Zr3Ta5C8 in #166, +0.8% uniaxial strain along [0001] | GGA-PBEsol | cell volume per atom 12 Å^3/atom
BaLaVO4 in #107 | PBE+U | cell volume per atom 15 Å^3/atom
Mn3Sn in #194 | PET-OMat-S (machine-learned potential) | cell volume per atom 13 Å^3/atom
molybdic anhydride in #52 | GGA-PBEsol | cell volume per atom 14 Å^3/atom [measured: MoO3 (Pnma): volume = 12.68 Å³/atom (293 K, diffraction)]
AgGaCl2Br2 in C2/m | DFT-LDA | cell volume per atom 23 Å^3/atom
TiTaSi4 in #11 | PET-OMAD-S (machine-learned potential) | cell volume per atom 14 Å^3/atom
YGa6 in #221 | r²SCAN | cell volume per atom 29 Å^3/atom [measured: YGa6 (P4/nbm): volume = 19.07 Å³/atom (diffraction)]
KAsCO in #160 | SevenNet-0 (machine-learned potential) | cell volume per atom 29 Å^3/atom
In6P3As2Sb in #156 | GGA-PBE | cell volume per atom 29 Å^3/atom
B2 MgAg in Pm-3m | GGA-PBEsol | cell volume per atom 18 Å^3/atom [measured: volume = 18.16 Å³/atom (diffraction)]
Mg3Cu2O5 in #71 | MACE-MPA-0 (machine-learned potential) | cell volume per atom 10 Å^3/atom
MoReS2Se2 in #160 | optB88-vdW | cell volume per atom 19 Å^3/atom
Al2NP in #156 | GGA-PBE | cell volume per atom 15 Å^3/atom
boron nitride in #42 | DFT-LDA | cell volume per atom 9 Å^3/atom [measured: BN (F-43m): volume = 5.91 Å³/atom (diffraction)]
SnSi2Ge3 in #156, at 2 GPa | GGA-PBE | cell volume per atom 24 Å^3/atom
HfZr4C2N3 in #8 | GGA-PBE | cell volume per atom 12 Å^3/atom
matlockite-type SrFCl in P4/nmm | MACE-MPA-0 (machine-learned potential) | cell volume per atom 20 Å^3/atom [measured: volume = 19.74 Å³/atom (diffraction)]
HgCd3S2Se2 in P3m1, +1% biaxial strain in the (0001) plane | MACE-MPA-0 (machine-learned potential) | cell volume per atom 29 Å^3/atom
ZrTiSiGe in #47 | GGA-PBEsol | cell volume per atom 16 Å^3/atom
W3TaGeSi7 in #8 | r²SCAN | cell volume per atom 14 Å^3/atom
BaSrZrSnO6 in #216 | SevenNet-0+D3(BJ) (machine-learned potential) | cell volume per atom 14 Å^3/atom
Pt6Au5Zn in #187, -1.6% biaxial strain in the (10-10) plane | PET-MAD-S 1.6 (machine-learned potential) | cell volume per atom 16 Å^3/atom
BaCaTi2O6 in #44, -1% uniaxial strain along [100] | GGA-PBE | cell volume per atom 13 Å^3/atom
WC-type niobium(III) nitride, at 12 GPa | r²SCAN | cell volume per atom 11 Å^3/atom [measured: NbN (P-6m2) at ambient pressure: volume = 10.44 Å³/atom (diffraction)]